r2SCAN run on antiferrodistortive SrTiO3, (100) surface plane, 8.3 Å thick film finished: theoretical band-gap energy = 2.83 eV [experiment: SrTiO3 (perovskite, I4/mcm): band gap = 3.25 eV (single crystal, 8 K, time-gated photoluminescence)]
PBE+D3(BJ) run on Bi2Sb2Se3Te3 (Pm, monoclinic) finished: theoretical band-gap energy = 0.20 eV
r²SCAN+SOC run on VWN2 (Imm2, orthorhombic), (100) surface plane, 7.0 Å thick film finished: theoretical band-gap energy = 0.00 eV
HSE06@PBE run on GeSi2 (C2/m) finished: theoretical band-gap energy = 1.04 eV
LDA run on ZrS (P63/mmc, hexagonal), (10-10) surface plane, 11.6 Å thick film finished: theoretical band-gap energy = 0.00 eV [experiment: bulk ZrS (NaCl type, Fm-3m): band gap = 0 eV (a metal, no gap)]
r2SCAN run on Sc3InAlN5 (Imm2, orthorhombic), (010) surface plane, 9.0 Å thick film finished: theoretical band-gap energy = 1.34 eV
r2SCAN run on Ba2PtAuAs2 (P-6m2) finished: theoretical band-gap energy = 0.00 eV
WC run on BaSrHgBi2 (Ima2, orthorhombic) finished: theoretical band-gap energy = 0.00 eV
LDA (VWN) run on 1T-HfSe2, two-dimensional crystal, 1-layer finished: theoretical band-gap energy = 0.52 eV [experiment: bulk HfSe2 (P-3m1): band gap = 1.1 eV]
PBEsol run on Pt2CuZn (Fm-3m, cubic), (110) surface plane, 6.4 Å thick film finished: theoretical band-gap energy = 0.00 eV
rev-vdW-DF2 run on ScAl5N6 (C2/m, monoclinic), (010) surface plane, 4.4 Å thick film finished: theoretical band-gap energy = 0.00 eV
PBEsol run on FeAsS (P21/c, monoclinic), (001) surface plane, 5.3 Å thick film (remark: doubtful: the gap is so narrow that the bands may be crossed or inverted) finished: theoretical band-gap energy = 0.02 eV [experiment: bulk FeAsS (P21/c): band gap = 0.78 eV]
r2SCAN run on rutile TiO2, (100) surface plane, 13.9 Å thick film finished: theoretical band-gap energy = 2.57 eV [experiment: bulk TiO2 (rutile, P42/mnm): band gap = 3.1 eV (nominal reported gap)]
PBE+D3(BJ) run on 4H-SnSe2, two-dimensional crystal, 2 layers thick finished: theoretical band-gap energy = 0.63 eV [experiment: bulk SnSe2 (1T layered hexagonal (trigonal), P-3m1): band gap = 1.0 eV (optical absorption)]
PBE run on TiSiN2O (Cm) finished: theoretical band-gap energy = 2.05 eV
revPBE run on L10 NiFe (P4/mmm), (101) surface, 6.2 Å film finished: theoretical band-gap energy = 0.00 eV
HSE06@PBE run on β-GaS (P63/mmc), sheet, 3 layers finished: theoretical band-gap energy = 2.58 eV [experiment: GaS (2H hexagonal, P63/mmc): band gap = 2.7 eV (few layers, 5 layers, spectroscopic imaging ellipsometry)]
HSE06@PBE run on AgInS2 (Pna21, orthorhombic), (110) surface plane, 10.6 Å thick film finished: theoretical band-gap energy = 1.82 eV [experiment: bulk AgInS2 (Pna21): band gap = 1.94 eV (powder, diffuse reflectance)]
PBEsol run on β-Ga2O3, (100) surface plane, 17.9 Å thick film finished: theoretical band-gap energy = 2.20 eV [experiment: bulk Ga2O3 (β, C2/m): optical gap = 4.7 eV (single crystal, (100) face, UV transmission)]
HSE06 run on AlBN2, two-dimensional crystal finished: theoretical band-gap energy = 4.50 eV
PBE+D3(BJ) run on epsilon-InSe finished: theoretical band-gap energy = 0.28 eV [experiment: band gap = 1.31 eV (4 K, near-band-edge photoluminescence peak)]
HSE06@PBE run on In4AlGa3S3Se5 (Pm, monoclinic) finished: theoretical band-gap energy = 1.44 eV
HSEsol run on In3GaAs2Sb2 (Pmm2, orthorhombic) (remark: doubtful: the step to a band edge, which was taken from another method's bands, may not hold here) finished: theoretical band-gap energy = 0.00 eV
HSE06@PBE run on CdSnI3Br (Cm, monoclinic) finished: theoretical band-gap energy = 2.34 eV
PBEsol run on cubic CsCdBr3 finished: theoretical band-gap energy = 0.68 eV [experiment: CsCdBr3 (P63/mmc): optical gap = 4.1 eV (experimental value quoted from earlier work)]
HSE06@PBE run on BaPbHf2O6 (Amm2, orthorhombic) finished: theoretical band-gap energy = 5.05 eV
HSEsol run on YIn2N3 (Immm, orthorhombic) finished: theoretical band-gap energy = 1.17 eV
PBE+D3(BJ) run on CdSn3O4 (Amm2, orthorhombic), two-dimensional crystal, 2 layers thick finished: theoretical band-gap energy = 0.56 eV
r2SCAN run on YPaO4 (I41/amd, tetragonal) finished: theoretical band-gap energy = 3.22 eV
GW (G0W0@PBE) run on zinc-blende BeS (F-43m, cubic) finished: theoretical band-gap energy = 4.39 eV [experiment: band gap = 5.5 eV]
optB86b-vdW run on WGe2 (I4/mmm) finished: theoretical band-gap energy = 0.00 eV
PBEsol+D3(BJ) run on Ga4Te3Se, sheet finished: theoretical band-gap energy = 1.43 eV